Task: estimate the PBEsol result for HfZr3Co4Ni4In4 (space group P-43m).
Answer: ΔH$_f$ -0.35 eV/atom

Task: estimate the r2SCAN-L result for NbAg4 (space group R-3m) (remark: doubtful: it includes the strain energy of another functional's geometry).
Answer: ΔH$_f$ 0.13 eV/atom

Task: estimate the PBEsol result for uranium iridium antimonide (UIrSb) (space group F-43m).
Answer: ΔH$_f$ -0.31 eV/atom

Task: estimate the HSE06 result for ordered Ba$_{0.5}$Sr$_{0.5}$ZnSn (space group P-3m1) (remark: doubtful: it includes the strain energy of another functional's geometry).
Answer: ΔH$_f$ -0.59 eV/atom

Q: What does PBEsol give for AgPbSeF (space group P4/nmm)?
A: The ΔH$_f$ is -1.01 eV/atom.

Task: estimate the PBEsol result for niobium aluminum carbide (Nb$_5$AlC$_2$) (space group P-6m2).
Answer: ΔH$_f$ -0.44 eV/atom

Q: What does r2SCAN give for lanthanum gold cadmium arsenide (LaAuCdAs$_2$) (space group P3m1)?
A: The ΔH$_f$ is -0.84 eV/atom.

Q: What does LAK give for ordered Sn$_{0.2}$Ge$_{0.8}$Se$_{0.6}$Te$_{0.4}$ (space group I4mm) (remark: doubtful: it includes the strain energy of another functional's geometry)?
A: The ΔH$_f$ is -0.02 eV/atom.

Q: What does r2SCAN give for Mn$_4$FeRu$_3$Ni$_4$Al$_4$ (space group P-43m)?
A: The ΔH$_f$ is -0.44 eV/atom.

Q: What does PBEsol give for Fr2KI3 (space group P-3m1) (P3m1 order with 33% unlike pairs)?
A: The ΔH$_f$ is -1.61 eV/atom.

Q: What does PBEsol give for Mg4Nb2O9 (space group P-3c1)?
A: The ΔH$_f$ is -2.82 eV/atom.
Experiment gives it a formation enthalpy of -4424 kJ/mol (powder, DSC heat of reaction of MgO with Nb2O5).

Task: estimate the r2SCAN result for the Co-Ni-Cu compound Co$_2$NiCu$_4$ (space group P1).
Answer: ΔH$_f$ 0.11 eV/atom

Task: estimate the SCAN+rVV10 result for Ga$_4$Al$_3$N$_3$Sb$_4$ (space group R3m) (remark: doubtful: it includes the strain energy of another functional's geometry).
Answer: ΔH$_f$ 0.05 eV/atom

Task: estimate the r2SCAN result for Y2RuZnC (space group P4/mmm).
Answer: ΔH$_f$ -0.51 eV/atom

Task: estimate the SG4 result for Al2B3As3Sb2 (space group Imm2) (remark: doubtful: it includes the strain energy of another functional's geometry).
Answer: ΔH$_f$ 0.24 eV/atom

Task: estimate the HSE06+D3(BJ) result for HfZr2S2Te3Se (space group P1) (remark: doubtful: it includes the strain energy of another functional's geometry).
Answer: ΔH$_f$ -1.36 eV/atom